TaWS3Te [P3m1, No. 156], +3% uniaxial strain along [1-100], other dimensions held / HSE06+D3(BJ) / electronic density of states near the Fermi level (within about 0.2 eV) 0.341 states/eV per atom / ΔE vs. the undeformed cell 11.73 meV/atom / uniaxial stress (+ tensile, − compressive) 6.434 GPa
HfSe2 [Pbca] / HSE06 / computed Eg 1.53 eV [lab value: HfSe2 (P-3m1): band gap 1.1 eV]
BaTiRhP2 [F222] / r2SCAN / mean atomic volume 20.8 Å³ per atom
Ga3AlN3P [R3m], -1% biaxial strain in the (0001) plane / r2SCAN / (0001) out-of-plane strain 0.475 %
Cs2BaZn2Se4 [C2/m, No. 12] / mBEEF / formation energy -1.32 eV per atom
HfRuPdGa [I-4m2, No. 119] / PET-OMat-S (machine-learned potential) / shear modulus (VRH average) 59.82 GPa / E_VRH 161.1 GPa / elastic constant C11 221.2 GPa / elastic constant C12 143.1 GPa / elastic constant C13 156.5 GPa / elastic constant C33 221.1 GPa
K2Sn2PSb [P3m1, No. 156] / PBEsol / frequency of the lowest Γ-point optical mode (negative values denote imaginary frequencies) 36.29 1/cm
Co2IrZn [P4/mmm] / r2SCAN / magnetic moment 1.16 Bohr magnetons per atom
CaMg7Se8 [F-43m] / PBEsol+D3(BJ) / mean atomic volume 26.8 Å³ per atom
InGa3Sb3As [Pmm2, No. 25] / r2SCAN / frequency of the lowest Γ-point optical mode (negative values denote imaginary frequencies) 43.43 1/cm
antifluorite dimagnesium silicide, +1% biaxial strain in the (111) plane / TM / mean atomic volume 21.0 Å³ per atom [lab value: unstrained Mg2Si (Fm-3m): volume 21.22 Å³/atom (diffraction)]
MgZnIn [F-43m, No. 216], on the lattice of MgAuIn / PBEsol / frequency of the lowest Γ-point optical mode (negative values denote imaginary frequencies) 135.1 1/cm / λep 0.329 / electron mean free path at room temperature 17.77 nm
Fe2CoGe [P4/mmm], -0.5% biaxial strain in the (100) plane / r2SCAN (remark: without LO-TO splitting) / ω_max(Γ) 281 1/cm
Fe6Co2NiPd3 [C2/m, No. 12] / PET-OMat-S (machine-learned potential) / mean atomic volume 12.6 Å³ per atom
Ga3AlSb3As [Pm, No. 6] / HISS / computed minimum vertical band gap 0.563 eV
LaAu4Sb [F-43m, No. 216] / HSE06 (remark: doubtful: the average over energy may be far from the value at the Fermi level itself, and can even change the other way) / electronic density of states near the Fermi level (within about 0.2 eV) 0.211 states/eV per atom